Crystal  Symmetry  Case  Functional  Remark  Result  experiment
InGa2N3  P3m1  Ge substituting for Ga (site 4 of 4), 25% Ge  HSEsol  -  calculated widest gap near the Fermi level 0.383 eV; calculated gap between filled and empty levels 0.000 eV  -
PtIrSi$_{2}$  P2$_{1}$/m  (010) surface, slab thickness = 3.5 Å  PBE  -  work function 4.68 eV  -
ordered W$_{0.5}$Mo$_{0.5}$Se$_{0.5}$STe$_{0.5}$  -  two-dimensional crystal  HSE06@PBE  -  calculated band gap 2.02 eV  -
B2 TiRu  -  (110) surface, slab thickness = 8.6 Å  PBEsol  -  work function 4.64 eV  -
Janus SnSSe  P3m1  -  HSE06  -  calculated band gap 1.44 eV  SnSSe (alloy, P-3m1): band gap 1.59 eV (nanostructure, diffuse reflectance)
rhombohedral Bi2Se3  R-3m  sheet, 3 layers  PBEsol+D3(BJ)  -  electron affinity 4.97 eV  -
ordered Si$_{0.5}$Ge$_{0.5}$  R$\bar{3}$m  (11$\bar{2}$0) surface, 3.9 Å slab, dangling bonds saturated with H  rSCAN  -  electron affinity 2.83 eV  -
WTaB$_{2}$  R$\bar{3}$m  -  PBE  -  lattice constant a 3.200 Å; lattice constant c 15.73 Å  -
Sb$_{2}$Te$_{3}$  R$\bar{3}$m  -  PBE+D3(BJ)  -  lattice constant a 4.273 Å; lattice constant c 29.79 Å; density 6.622 g/cm³; mean distance to the nearest neighbour 3.035 Å; mean distance from Sb to its 6 nearest neighbours 3.078 Å  a = 4.252 Å (trigonal), density 6.57 g/cm³
alpha-BeO  -  (11$\bar{2}$0) surface, slab thickness = 8.1 Å  PBE  doubtful: it includes the strain energy of another functional's geometry  surface energy 1.77 J/m²  -
ordered Sn$_{0.25}$Ge$_{0.75}$  P3m1  germanium-site aluminum (site 3 of 9), 1 out of 27  PBEsol  -  lattice constant a 4.149 Å; lattice constant c 20.68 Å; mean distance from the doped site to its 4 nearest neighbours 2.507 Å; change in volume per atom 0.062 %  -
GeAsSe  -  germanium-site gallium (site 1 of 2) in a sheet, Ga doping level: 25%  r2SCAN  doubtful  electron affinity 5.70 eV  -
SiSe$_{2}$  C2/c  selenium-site arsenic, 1 out of 24  rev-vdW-DF2  -  net spin moment of the cell 1 μB; largest spin moment on one atom 0.315 μB  -
ScGaAl2P4  P4/mmm  (110) surface, 7.7 Å film  SevenNet-0 (machine-learned potential)  -  surface energy 0.51 J/m²  -
Nb$_{2}$O$_{5}$  Pmmn  (010) surface, slab thickness = 19.3 Å  HSE06@PBE  -  ionization energy 7.02 eV  Nb2O5 (phase not stated): ionisation energy 7.79 eV
chalcopyrite SnCdP$_{2}$  I$\bar{4}$2d  (110) surface, slab thickness = 4.2 Å  PBEsol  -  electron affinity 4.23 eV  SnCdP2 (chalcopyrite, I-42d): electron affinity 4.41 eV
TaVO$_{4}$  I4$_{1}$md  -  PBEsol  -  density of states within about 0.4 eV of the Fermi level 0.357 states/eV per atom; spin polarisation near the Fermi level 94.02 %; largest spin moment on one atom 1.693 μB  -
Pd  Fm$\bar{3}$m  (001) surface, slab thickness = 9.7 Å  LDA+SOC  -  work function 5.47 eV  Pd (Fm-3m): work function 5.12 eV (given as chemical potential of solid metal)
ordered Ta$_{0.2}$Nb$_{0.8}$N  P$\bar{6}$m2  neutral vacancy on the nitrogen sublattice (site 2 of 3), calculated in a cell of 40 atoms  PBE  -  density of states within about 0.4 eV of the Fermi level 0.235 states/eV per atom  -
In$_{2}$ScY$_{2}$N$_{5}$  Immm  -  PBE  -  mean distance from Y to its 6 nearest neighbours 2.398 Å  -
CrSnO$_{4}$  Cmmm  -  PBEsol  -  magnetic moment 0.33 μB per atom  -
GaIn$_{2}$P$_{3}$  P3m1  (11$\bar{2}$0) surface, slab thickness = 8.1 Å  PBEsol  -  calculated band gap 1.25 eV  -
Ca$_{2}$SbCl  P3m1  (11$\bar{2}$0) surface, slab thickness = 11.4 Å  PBEsol  -  electron affinity 2.76 eV  -
Fe$_{3}$InO$_{6}$  R3  neutral vacancy on the iron sublattice (site 2 of 3), 40 atoms per supercell, pure elements as reference  PBEsol  -  formation energy 2.69 eV  -
Sc3InN4  P21/m  -  B3LYP  -  calculated band gap 2.38 eV  -
willemite-II Si$_{3}$N$_{4}$  -  silicon-site bismuth, 1 out of 12  MACE-MPA-0 (machine-learned potential)  -  substitution energy 6.06 eV  -
stannite-type SnFeCu$_{2}$Se$_{4}$  -  neutral vacancy on the tin sublattice, calculated in a cell of 32 atoms  HSE06  doubtful  net spin moment of the cell 0.054 μB  -
bcc W  -  (110) surface, slab thickness = 4.5 Å  revPBE  -  surface energy 3.18 J/m²  W (Im-3m): mean surface energy 2.9 J/m² (crystal-vapor)
C  R$\bar{3}$m  two-dimensional crystal, 4L  LDA  -  work function 4.65 eV  C (graphene, P63/mmc): work function 4.34 eV (monolayer, film)
PdTiSi$_{2}$  Pmn2$_{1}$  -  MACE-MPA-0 (machine-learned potential)  -  volume 14.2 Å³ per atom  -
CuFe$_{3}$  Pm$\bar{3}$m  -  EAM (force field)  -  bulk modulus 111 GPa  -
Ga$_{2}$InSbAs$_{2}$  P3m1  (11$\bar{2}$0) surface, slab thickness = 4.3 Å  PBE  -  calculated band gap 1.31 eV  -